Simulation summary

Compound  Space group  experiment  Method  Remark  Formation energy [eV/atom]
A15 trichromium silicide  -  formation enthalpy -30 kcal/mol, or -0.325 eV/atom (298 K)  r²SCAN+D3  -  -0.21
orthorhombic caesium tin iodide  Pnma  -  HSE06, corrected for spin-orbit coupling  it relaxed far from the starting structure  -1.01
calcite-type iron(III) borate  R-3c  -  vdW-DF3-opt2  -  -1.95
3R-zirconium(II) chloride  -  ZrCl2 (phase not stated): formation enthalpy -502 kJ/mol (298.15 K)  rVV10  -  -1.86
half-Heusler MnNiSb  -  -  DFT-PBEsol  -  -0.13
C15 Co2Ta  -  -  MS2  -  -0.15
zinc-blende boron nitride  -  formation enthalpy -266.9 kJ/mol (powder, 298.15 K, fluorine bomb calorimetry)  optB86b-vdW  -  -1.36
C15 HfZn2  Fd-3m  -  vdW-DF-cx  -  -0.24